DFT results

compound & symmetry & system & method & result & experimental value \\
\hline
ordered Sn0.25Si0.75 & Pmma, orthorhombic & - & PBE & density of states N(E) averaged over approximately E_F ± 0.2 eV 0.119 states/eV per atom & - \\
BaCaNb2O6 & P4/mmm, tetragonal & pressure: 10 GPa & TPSS & density of states N(E) averaged over approximately E_F ± 0.2 eV 0.236 states/eV per atom & - \\
Li5ZrNAs2 & P4/mmm, tetragonal & - & r2SCAN & density of states N(E) averaged over approximately E_F ± 0.2 eV 0.073 states/eV per atom; isotropic shear modulus μ (Hill approximation) 47.34 GPa; polycrystalline Young's modulus (Hill) 114.5 GPa; second-order elastic constant C11 128.3 GPa; second-order elastic constant C12 30.91 GPa; second-order elastic constant C13 17.17 GPa & - \\
fcc Co & - & - & PBEsol & density of states N(E) averaged over approximately E_F ± 0.2 eV 1.145 states/eV per atom; mean magnitude of the group velocity on the Fermi surface 3.743 10⁵ m/s; spin polarisation in the vicinity of the Fermi level -73.44 %; isotropic shear modulus μ (Hill approximation) 116.8 GPa; polycrystalline Young's modulus (Hill) 301.8 GPa; second-order elastic constant C11 333.4 GPa & Young's modulus = 199.7 GPa (β (fcc), 298 K), C11 = 225 GPa (298 K); Co (P63/mmc): shear modulus = 75 GPa \\